Simulation summary

Q: What does DFT (r2SCAN) give for Y2Ca2O5 (space group Cmcm)?
A: The volume is 14.1 A^3/atom.

Task: estimate the DFT (r2SCAN) result for LaBaO2 (space group P-3m1).
Answer: volume 22.4 A^3/atom

Experimentally, Pt3Zr (Pm-3m) has a volume of 15.88 Å³/atom (diffraction).
Task: estimate the DFT (r2SCAN) result for Ni3Ti-type Pt3Zr.
Answer: volume 16.3 A^3/atom

Task: estimate the DFT (r2SCAN) result for GaCaSb2 (space group C2/m).
Answer: volume 29.6 A^3/atom

Task: estimate the r2SCAN+rVV10 result for Bi2SiS5 (space group P-1).
Answer: volume 27.0 A^3/atom

Task: estimate the DFT (r2SCAN) result for Mn2Mg3N4 (space group I4/mmm).
Answer: volume 10.6 A^3/atom

Q: What does r2SCAN+U give for NaCuNi3O8 (space group R-3m)?
A: The volume is 11.9 A^3/atom.

Q: What does DFT-PBEsol give for MnCr5N3 (space group Cm)?
A: The volume is 9.3 A^3/atom.

Task: estimate the DFT (r2SCAN) result for Ca2CuTeO6 (space group P21/c).
Answer: volume 11.8 A^3/atom

Q: What does r2SCAN+D4 give for GeSb4Se4 (space group R-3m)?
A: The volume is 28.3 A^3/atom.

Q: What does r2SCAN+rVV10 give for W2S5 (space group P1)?
A: The volume is 19.9 A^3/atom.

Task: estimate the r2SCAN+U result for MnLi6O4 (space group Pnma).
Answer: volume 9.2 A^3/atom